Simulation summary

compound & space group & system & functional & remark & result & experiment \\
\hline
wurtzite-stannite Cu2CdGeS4 & Pmn21 & - & AM05 & - & calculated bandgap energy 0.51 eV & band gap 2.04 eV (powder, external quantum efficiency edge) \\
BaB₆ (barium hexaboride) & Pm-3m & - & optB86b-vdW & - & elastic modulus C33 391 GPa; elastic modulus C44 107 GPa; elastic modulus C66 107 GPa & - \\
Co3S4 & Fd-3m & - & HSE06+D3 & - & calculated direct gap E_g^dir 2.18 eV & - \\
marcasite iron ditelluride & Pnnm & - & PBE+D3 & - & atomic volume 20.6 Å3/atom & volume 21.44 Å³/atom (diffraction) \\
calcite-type ferric borate & - & - & optB88-vdW & - & atomic volume 9.0 Å3/atom & volume 8.95 Å³/atom (diffraction) \\
orpiment (arsenic(III) sulfide) & P2₁/c & - & rVV10 & - & lattice parameter along the a axis 4.231 angstrom; lattice parameter b 9.594 angstrom; lattice constant c 12.442 angstrom; β 109.42 ° & a = 4.22, b = 9.57, c = 11.46 Å (monoclinic layered orpiment, powder XRD, on the paper's own axes) \\
NiO & Fm-3m & - & GGA-PBEsol & - & ν_TO(Γ) 357 cm⁻¹ & zone-centre TO phonon 390 cm⁻¹ (rock-salt, far-IR reflectance) \\
YbAgGe & P-62m & - & BEEF-vdW & - & net magnetic moment μ 0.00 Bohr magnetons per atom & - \\
RuO2 & P42/mnm & - & rev-vdW-DF2 & - & lattice parameter along the a axis 4.493 angstrom; lattice constant c 3.118 angstrom & a = 4.51, c = 3.11 Å (tetragonal) \\
Ba₂HgS₅ & Pnma & - & vdW-DF-cx & - & E_form -1.25 eV per atom & - \\
B1 ytterbium monotelluride & - & - & MS2 & - & modulus of elasticity in shear (isotropic) 31.4 GPa; Young's modulus (isotropic average) 76.0 GPa; isotropic Poisson's ratio 0.211; elastic modulus C11 123 GPa; elastic modulus C12 4.5 GPa; elastic modulus C13 4.5 GPa & - \\
Li₂Mo₂O₅(SeO₃)₂ & Pmn2₁ & - & revPBE+D3 & - & E_form -1.52 eV per atom & - \\
kagome-staircase nickel orthovanadate & - & - & GGA-PBE & - & modulus of elasticity in shear (isotropic) 62.4 GPa; Young's modulus (isotropic average) 162 GPa; isotropic Poisson's ratio 0.294; elastic modulus C11 204 GPa; elastic modulus C12 86.7 GPa; elastic modulus C13 88.8 GPa & - \\
defect chalcopyrite ZnGa2S4 & I-4 & on the r2SCAN structure & DD-r²SCANH with spin-orbit coupling & - & calculated direct gap E_g^dir 4.07 eV & - \\
InCl₃ (indium(III) chloride) & C2/m & - & HSE06+D3 & - & calculated bandgap energy 5.00 eV & - \\
calcite calcium carbonate & R-3c & - & PBE+D3 & - & modulus of elasticity in shear (isotropic) 32.6 GPa; Young's modulus (isotropic average) 86.0 GPa; isotropic Poisson's ratio 0.318; elastic modulus C11 154 GPa; elastic modulus C12 61.9 GPa; elastic modulus C13 57.1 GPa & shear modulus 31.8 GPa, Young's modulus 84 GPa (calcite, polycrystal, quasi-isotropic average), Poisson's ratio 0.316 (calcite, 298 K, Hill average from measured single-crystal stiffnesses, ultrasonic pulse), C11 144.5 GPa (calcite, single crystal, 298 K), C12 53.9 GPa (calcite), C13 54.64 GPa (calcite, single crystal, 300 K) \\
GdFeO3 & Pnma & - & GGA-PBEsol & - & high-frequency relative permittivity 14.4 & - \\
Zn₂Te₃O₈ & C2/c & - & r²SCAN+rVV10 & - & lattice parameter along the a axis 12.576 angstrom; lattice parameter b 5.160 angstrom; lattice constant c 11.692 angstrom; β 99.48 ° & a = 12.681, b = 5.2, c = 11.786 Å (single crystal, single-crystal X-ray diffraction, on the paper's own axes) \\
In₄Te₃ (tetraindium tritelluride) & Pnnm & - & GGA-PBE & - & lattice parameter along the a axis 13.041 angstrom; lattice parameter b 16.104 angstrom; lattice constant c 4.514 angstrom & a = 12.749 Å (single crystal, single-crystal X-ray diffraction, on the paper's own axes) \\
cubic perovskite rubidium calcium fluoride & - & - & B3LYP & - & lattice parameter along the a axis 4.507 angstrom & a = 4.452 Å (cubic perovskite, X-ray powder diffraction) \\
chalcopyrite silver aluminium sulfide & - & on the r2SCAN structure & DD-r²SCANH with spin-orbit coupling & - & calculated direct gap E_g^dir 3.78 eV & band gap 3.13 eV (chalcopyrite) \\
marcasite-type ruthenium diantimonide & - & on the r2SCAN structure & HSE06 hybrid DFT & - & calculated direct gap E_g^dir 0.90 eV & smallest direct gap 0.79 eV (orthorhombic marcasite-type, single crystal, along c, infrared reflectivity) \\
neodymium aluminate perovskite & R-3c & - & PBE+D3 & of the electrons alone, at long wavelengths & index of refraction (n) 2.14; birefringence Δn 0.0302 & - \\
hexagonal perovskite Ba₅Ta₄O₁₅ & - & on the r2SCAN structure & HSE06 with spin-orbit coupling & - & calculated direct gap E_g^dir 4.47 eV & - \\
CsLu₇S₁₁ & Cmce & - & PBE0 & - & atomic volume 25.6 Å3/atom & volume 25.13 Å³/atom (293 K, diffraction) \\
SrAuSi3 & I4mm & - & vdW-DF2 & - & E_form -0.17 eV per atom & - \\
orthorhombic perovskite strontium plumbate & - & - & HSE06 hybrid DFT & - & E_form -1.73 eV per atom & formation enthalpy -949.4 kJ/mol (powder, 298.15 K, isoperibol solution calorimetry in 6M HCl) \\
NaCl (table salt) & - & - & LAK & - & lattice parameter along the a axis 5.553 angstrom & a = 5.628 Å (fcc) \\
perovskite barium zirconium sulfide & Pnma & - & r2SCAN meta-GGA & - & E_form -2.14 eV per atom & - \\
K₃Ta₂AsS₁₁ & Cc & - & PBE+D3 & - & calculated direct gap E_g^dir 1.86 eV & optical gap 2.21 eV (powder, electronic absorption spectroscopy) \\
monoclinic KClO3 & P21/m & - & revPBE+D3 & - & E_form -0.77 eV per atom & formation enthalpy -397.7 kJ/mol (298.15 K, National Bureau of Standards evaluation of thermochemical measurements) \\
TaCl₃ (tantalum trichloride) & C2/m & - & revPBE+D3 & - & E_form -1.26 eV per atom & TaCl3 (cubic): formation enthalpy -552.3 kJ/mol (298 K) \\